DFT results

## ordered InSe₀.₅S₀.₅ (No. 164), two-dimensional crystal, 1-layer-thick film
HSE06@PBE results
remark: doubtful
electron affinity: 4.1 eV

## CsMn₂P₂ (101) (No. 139), 10.9 Å thick layer
DFT-PBEsol results
surface energy: 1.0 J/m2

## Mg₇Al (No. 187)
DFT-PBEsol results
density of states within about 0.4 eV of the Fermi level: 0.419 states/eV per atom

## YNbO4 (P2/c)
DFT-PBE results
mean electron mass: 1.98 m_e

## FePd (No. 166)
DFT-PBE results
lattice constant a: 2.720 Å
lattice constant c: 13.05 Å

## Al₂CS (11-20) (No. 160), 5.2 Å thick layer
DFT-PBE results
electron affinity: 4.3 eV

## RuCoAl2 (P4/mmm), (110) surface, 6.2 Å film
DFT-PBE results
work function: 4.8 eV

## NiCo2Ge2 (P3m1), neutral B interstitial, 30-atom cell
optB88-vdW results
density of states within about 0.4 eV of the Fermi level: 0.775 states/eV per atom

## TiMoN₂ (10-10) (No. 164), 4.9 Å thick layer
DFT (LDA) results
density of states within about 0.2 eV of the Fermi level: 0.515 states/eV per atom

## ordered W₀.₂₅Mo₀.₇₅S₂ (No. 25)
rev-vdW-DF2 results
hole mass (harmonic mean over directions): 0.756 m_e

## CaAg (No. 63), neutral vacant silver site, simulation box of 24 atoms
DFT-PBE results
density of states within about 0.4 eV of the Fermi level: 0.559 states/eV per atom

## NiPtF₆ (No. 148)
WC results
calculated widest gap near the Fermi level: 1.017 eV
calculated gap between filled and empty levels: 1.017 eV

## orthorhombic CaCl₂ (010) (No. 58), 6.5 Å thick layer
r2SCAN+D3(BJ) results
remark: doubtful: it includes the strain energy of another functional's geometry
surface energy: 0.4 J/m2

## TaCo2Ag (P4/mmm)
DFT-PBE results
density of states within about 0.4 eV of the Fermi level: 0.403 states/eV per atom
shear modulus (Hill average): 96.15 GPa
Young's modulus (Hill average): 249.4 GPa
elastic constant C11: 315.1 GPa
elastic constant C12: 117.0 GPa
elastic constant C13: 174.4 GPa

## ordered In₀.₄Ga₀.₆As (No. 5)
PET-OMat-S (machine-learned potential) results
elastic Debye temperature: 272.5 K

## Cd₄H₅F₃ (No. 215)
PBEsol0 results
remark: doubtful: it includes the strain energy of another functional's geometry
energy of mixing from CdF2 and CdH2 in the Fm-3m structure: -18.88 meV/atom

## Cs₂O (11-20) (No. 166), 10.6 Å thick layer
HSE06@PBE results
calculated smallest direct gap: 1.845 eV
observed: bulk Cs2O (R-3m): smallest direct gap = 2.2 eV (powder, 4.2 K, optical absorption)

## AuCuSn₂ (No. 164)
DFT-PBE results
density of states within about 0.2 eV of the Fermi level: 0.340 states/eV per atom
mean Fermi velocity: 11.04 10⁵ m/s
shear modulus (Hill average): 26.43 GPa
Young's modulus (Hill average): 71.08 GPa
elastic constant C11: 101.8 GPa
elastic constant C12: 67.77 GPa

## TiAuCu₂ (110) (No. 123), 6.7 Å thick layer
DFT-PBEsol results
density of states within about 0.2 eV of the Fermi level: 0.889 states/eV per atom
spin polarisation near the Fermi level: 29.27 %
largest spin moment on one atom: 0.468 μB

## HfPdNi₂Ge₂ (No. 99)
DFT-PBEsol results
lattice constant a: 3.724 Å
lattice constant c: 6.217 Å
density: 10.54 g/cm³
mean distance to the nearest neighbour: 2.448 Å
mean distance from Hf to its 9 nearest neighbours: 2.744 Å

## hawleyite (CdS), (110) face, 18.8 Å thick layer
PBE0@PBE results
electron affinity: 4.2 eV
observed: CdS (P63mc): electron affinity = 4.5 eV

## InI (001) (No. 63), 7.0 Å thick layer
BLYP results
calculated smallest direct gap: 1.856 eV

## rock-salt MgS (Fm-3m)
CHGNet 0.3.0 (machine-learned potential) results
volume: 18 Å³/atom
observed: volume = 17.61 Å³/atom (diffraction)

## Hf₁₂As₂S₁₉Se₃ (No. 1), large pair separation
DFT (LDA) results
calculated widest gap near the Fermi level: 0.397 eV
calculated gap between filled and empty levels: 0.000 eV

## Bi₂O₂S (100) (No. 139), 5.7 Å thick layer
SevenNet-0 (machine-learned potential) results
surface energy: 0.7 J/m2

## SiC (11-20) (No. 187), 6.2 Å thick layer
PET-OMat-S (machine-learned potential) results
surface energy: 2.1 J/m2
observed: SiC (phase not stated): mean surface energy = 2.8 J/m² (ceramic)

## ordered Ti₀.₅Zr₀.₅N (No. 166), neutral vacant titanium site, simulation box of 28 atoms
DFT-PBE results
density of states within about 0.4 eV of the Fermi level: 0.297 states/eV per atom

## rock-salt TaC (Fm-3m), N substituting for C, 1 in 16
DFT-PBE results
substitution energy: -0.8 eV

## W6C5 (C2/m)
DFT (LDA) results
density of states within about 0.4 eV of the Fermi level: 0.344 states/eV per atom

## Co, thin (001)-oriented layer, t ≈ 12 Å, outermost Co atoms replaced with Fe
WC results
density of states within about 0.2 eV of the Fermi level: 1.240 states/eV per atom
spin polarisation near the Fermi level: -70.39 %
largest spin moment on one atom: 2.780 μB

## Hf2Te3S3, I substituting for Te (site 3 of 3) in a sheet, under +1% of biaxial strain in its plane, 1 in 12
DFT-PBEsol results
work function: 4.8 eV

## PtGe₂ (100) (No. 58), 14.4 Å thick layer
DFT-PBEsol results
surface energy: 1.7 J/m2